Computed values

According to GGA-PBEsol, As1 Ca2 N8 P3 (P1, #1) has a Voigt–Reuss–Hill shear modulus of 55.52 GPa, an E_VRH of 140.0 GPa, a max. Γ phonon freq. (computed cell) of 1179 cm⁻¹, an alloy formation enthalpy from the Cc parent compounds CaP2N4 and CaAs2N4 of 8.759 meV per atom, a Poisson's ratio (Voigt–Reuss–Hill average) of 0.261 and an isotropic aggregate V_P of 6.970 km s⁻¹. According to GGA-PBEsol, WZ InP (uniaxially strained by -2.4% along [11-20], zero transverse strain) (remark: without LO-TO splitting) has a maximum zone-center phonon frequency (no LO-TO splitting) of 336 cm⁻¹. In experiments on unstrained InP (zinc blende, F-43m), the highest zone-centre phonon is 305 cm⁻¹ (single crystal, 300 K, Raman scattering).